| Crystal | Space group | Case | Functional | Remark | Result | measured |
|---|---|---|---|---|---|---|
| O₇Sr₂Ta₂ | Cmcm, orthorhombic | - | TM | - | computed largest eigenvalue gap in the neighborhood of the Fermi level 3.117 eV; computed E_LUMO − E_HOMO 3.117 eV | band gap = 4.6 eV |
| HgO₃Te | P1̄, triclinic | gallium dopant on a mercury site (5-fold site), 1 in 8 | HSE06 | - | computed largest eigenvalue gap in the neighborhood of the Fermi level 1.734 eV; computed E_LUMO − E_HOMO 0.869 eV; total spin magnetic moment of the cell 1 μB; maximum spin magnetic moment on a single atom 0.160 μB | - |
| Ga4P3As | I-42m | Zn substituting for Ga, 25% Zn | HSE06 | - | computed largest eigenvalue gap in the neighborhood of the Fermi level 1.743 eV; computed E_LUMO − E_HOMO 0.000 eV | GaP0.75As0.25 (alloy, F-43m): band gap = 2.12 eV (300 K, indirect, single-crystal epitaxial film, optical measurement) |
| AsGa₆In₂P₇ | R3m, rhombohedral | silicon dopant on a gallium site (site 5 of 6), 1 in 18 | HSE06 | doubtful | computed largest eigenvalue gap in the neighborhood of the Fermi level 1.197 eV | - |
| Al₃In₃N₅P | Cm, monoclinic | neutral aluminum monovacancy (site 2 of 3), 36-atom cell | r²SCAN-L | - | computed largest eigenvalue gap in the neighborhood of the Fermi level 0.965 eV; computed E_LUMO − E_HOMO 0.000 eV | - |
| LiNbO3-type O₃TiZn | - | - | DSH | - | computed largest eigenvalue gap in the neighborhood of the Fermi level 5.639 eV; computed E_LUMO − E_HOMO 5.639 eV | O3TiZn (R-3): band gap = 3.1 eV |
| K2PbSSe | P-1 | neutral Se vacancy, 30-atom cell | PBEsol | doubtful: it relaxed to a cell whose proportions differ from the given one's by over 8% | computed largest eigenvalue gap in the neighborhood of the Fermi level 0.933 eV; computed E_LUMO − E_HOMO 0.421 eV | - |
| Pb₇S₂Se₂Te₃ | C2/m, monoclinic | neutral lead monovacancy (site 1 of 4), 42-atom cell | SCAN+rVV10 | - | computed largest eigenvalue gap in the neighborhood of the Fermi level 0.883 eV; computed E_LUMO − E_HOMO 0.000 eV | - |
| CaN₂Sn | R3̄m, rhombohedral | neutral tin monovacancy, 28-atom cell | HSE06 | - | computed largest eigenvalue gap in the neighborhood of the Fermi level 1.147 eV; computed E_LUMO − E_HOMO 0.000 eV; total spin magnetic moment of the cell 4 μB; maximum spin magnetic moment on a single atom 0.448 μB | undoped CaN2Sn (R-3m): band gap = 2.3 eV (UV-vis diffuse reflectance) |
| As₃PSi₂Zn₂ | C2, monoclinic | - | PBEsol | - | computed largest eigenvalue gap in the neighborhood of the Fermi level 1.031 eV; computed E_LUMO − E_HOMO 1.031 eV | - |
| Mg₂Pb₂S₃Se | Pm, monoclinic | antimony dopant on a sulfur site (site 3 of 3), 1 in 12 | WC | - | computed largest eigenvalue gap in the neighborhood of the Fermi level 0.551 eV; computed E_LUMO − E_HOMO 0.000 eV | - |
| Al₂O₈SnW | Cm, monoclinic | - | HSE06 | - | computed largest eigenvalue gap in the neighborhood of the Fermi level 3.570 eV; computed E_LUMO − E_HOMO 3.570 eV | - |
| CuSbTe | Pnma, orthorhombic | - | HSE06 | - | computed largest eigenvalue gap in the neighborhood of the Fermi level 0.462 eV; computed E_LUMO − E_HOMO 0.462 eV | - |
| cubic CaSiO3 perovskite | Pm-3m | - | DD-r²SCANH | - | computed largest eigenvalue gap in the neighborhood of the Fermi level 7.556 eV; computed E_LUMO − E_HOMO 7.556 eV | - |
| Mg2SiO4 | Fd-3m | Se substituting for O, 1 in 16 | LDA | - | computed largest eigenvalue gap in the neighborhood of the Fermi level 2.099 eV; computed E_LUMO − E_HOMO 2.099 eV | undoped Mg2SiO4 (forsterite, Pnma): band gap = 8.7 eV (300 K, normal-incidence specular reflectance) |
| C₄CoLiO₄ | P4̄3m, cubic | iridium dopant on a cobalt site, 1 in 4 | DD-RSH-CAM | - | computed largest eigenvalue gap in the neighborhood of the Fermi level 7.095 eV; computed E_LUMO − E_HOMO 7.095 eV | - |
| Ba₂LaO₆Ta | R3̄, rhombohedral | - | LDA | - | computed largest eigenvalue gap in the neighborhood of the Fermi level 3.606 eV; computed E_LUMO − E_HOMO 3.606 eV | - |
| Al₂In₂N₃P | Pm, monoclinic | neutral nitrogen monovacancy (site 1 of 3), under -2.4% of biaxial strain in the (001) plane (on the ordered crystal's own axes), 32-atom cell | PBEsol | - | computed largest eigenvalue gap in the neighborhood of the Fermi level 0.696 eV; computed E_LUMO − E_HOMO 0.000 eV | - |
| InO₆SbSr₂ | C2/m, monoclinic | neutral strontium monovacancy, 30-atom cell | HSE06 | - | computed largest eigenvalue gap in the neighborhood of the Fermi level 2.512 eV; computed E_LUMO − E_HOMO 0.000 eV; total spin magnetic moment of the cell 2 μB; maximum spin magnetic moment on a single atom 0.578 μB | undoped InO6SbSr2 (P21/c): band gap = 4.2 eV (powder, diffuse reflectance) |
| Li₂O₃Ta | C2/m, monoclinic | neutral oxygen monovacancy (site 1 of 2), 36-atom cell | HSEsol | - | computed largest eigenvalue gap in the neighborhood of the Fermi level 2.640 eV; computed E_LUMO − E_HOMO 1.254 eV | - |
| wurtzite-derived Mg₂N₃P | - | - | WC | - | computed largest eigenvalue gap in the neighborhood of the Fermi level 3.728 eV; computed E_LUMO − E_HOMO 3.728 eV | band gap = 5.3 eV (powder, N K-edge X-ray emission and absorption spectroscopy) |
| GeNaP | R3m, rhombohedral | lithium dopant on a sodium site, 1 in 16 | r²SCAN-L | - | computed largest eigenvalue gap in the neighborhood of the Fermi level 0.854 eV; computed E_LUMO − E_HOMO 0.854 eV | - |
| skippenite (Bi₂Se₂Te) | - | oxygen dopant on a selenium site, 1 in 14 | r²SCAN+D3(BJ)-ATM | - | computed largest eigenvalue gap in the neighborhood of the Fermi level 1.127 eV; computed E_LUMO − E_HOMO 1.127 eV | undoped Bi2Se2Te (alloy, R-3m): band gap = 0.25 eV (ARPES at 10-80 K) |
| Ga2Se3 | C2/m | neutral Se vacancy (site 1 of 3), 30-atom cell | HSE06+D3(BJ) | - | computed largest eigenvalue gap in the neighborhood of the Fermi level 1.537 eV; computed E_LUMO − E_HOMO 1.537 eV | undoped Ga2Se3 (phase not stated): band gap = 2.0 eV |